{"formula": "WNb2C2Si", "sg": "P63/mmc", "xc": "SCAN+rVV10", "formation energy [eV/atom]": -0.25}
{"formula": "D019 MoCo3", "xc": "GGA-PBEsol", "formation energy [eV/atom]": -0.10, "measured": "formation enthalpy = -21.2 kJ/mol (298 K, solid-electrolyte emf data)"}
{"formula": "SiWCN", "sg": "P3m1, trigonal", "xc": "MS2", "remark": "doubtful: it includes the strain energy of another functional's geometry", "formation energy [eV/atom]": 0.00}
{"formula": "SrAg2Zn", "sg": "R3m, rhombohedral", "xc": "AM05", "formation energy [eV/atom]": -0.16}
{"formula": "CoNi3Ag2", "sg": "P2/m, monoclinic", "xc": "MACE-MPA-0 (machine-learned potential)", "formation energy [eV/atom]": 0.25}
{"formula": "Sc3Rh2In3", "sg": "P-62m", "xc": "HSE06 hybrid DFT", "remark": "doubtful: it includes the strain energy of another functional's geometry", "formation energy [eV/atom]": -0.83}
{"formula": "BaSrZn2", "sg": "P4/mmm", "xc": "rSCAN", "remark": "doubtful: it includes the strain energy of another functional's geometry", "formation energy [eV/atom]": -0.14}
{"formula": "CaScTaIr2", "sg": "I-4m2, tetragonal", "xc": "GGA-PBEsol", "formation energy [eV/atom]": -0.56}
{"formula": "Mg2Sc2Cu", "sg": "I4/mmm, tetragonal", "xc": "OFR2", "remark": "doubtful: it includes the strain energy of another functional's geometry", "formation energy [eV/atom]": -0.13}
{"formula": "W5Ru3", "sg": "Cmmm, orthorhombic", "xc": "SCAN+rVV10", "formation energy [eV/atom]": 0.08}
{"formula": "RuSF", "sg": "P3m1, trigonal", "xc": "optB86b-vdW", "formation energy [eV/atom]": -0.90}
{"formula": "Hf3Zn2Ga", "sg": "P-3m1, trigonal", "xc": "HSE06 hybrid DFT", "remark": "doubtful: it includes the strain energy of another functional's geometry", "formation energy [eV/atom]": -0.24}